Computed values

Formula & Space group & Case & Functional & Result & expt. \\
\hline
ordered Sn0.5Ge0.125Si0.375 & R3m & -0.5% (0001) biaxial strain & GFN1-xTB (tight binding) & strain energy E_s 0.421 meV per atom; average in-plane normal stress (+ tensile, − compressive) -0.282 GPa & - \\
Ta5Al2C3 & R-3m & +2% biaxial strain in the (0001) plane & MACE-MPA-0 (machine-learned potential) & cell volume per atom 14.0 A^3/atom & - \\
GaSc2N3 & P-3m1 & - & LAK & computed minimum direct band gap 2.567 eV & - \\
ThSi & P63/mmc & - & r²SCAN & cell volume per atom 33.9 A^3/atom & ThSi (Pnma): volume 24.08 Å³/atom (diffraction) \\
Bi2BaTe4 & - & 2D sheet & GLLB-SC & electron effective mass 0.15 m_0 & - \\
VTiO4 & P-421m & +2% uniaxial strain parallel to [110] & revPBE & density of electronic states g(E) within roughly 0.4 eV on either side of the Fermi level 0.367 states/eV per atom; spin polarization near E_F 92.68 %; highest spin moment of any atom 1.019 μ_B & - \\
SnFe4Ti2C & P4/mmm & -2.4% (100) biaxial strain & PET-OMat-S (machine-learned potential) & cell volume per atom 11.6 A^3/atom & - \\
Al2FeCa3Si3 & P63/mmc & - & GGA-PBE & highest spin moment of any atom 1.750 μ_B & - \\
Fe2O3 & R-3c & +2% uniaxial strain parallel to [11-20] & rigid-ion Morse (force field) & cell volume per atom 9.6 A^3/atom & unstrained Fe2O3 (R-3c): volume 10.06 Å³/atom (diffraction) \\
Zr3HfSi4O4 & I4mm & - & SCAN & computed E_g 0.00 eV & - \\
Ga2Sb2PAs3 & Cm & - & GGA-PBEsol & ΔH_f -0.06 eV atom⁻¹ & - \\
Fe6Ca2SrO12 & P-6 & - & PBE+U & magnetic moment 0.00 μB per atom & - \\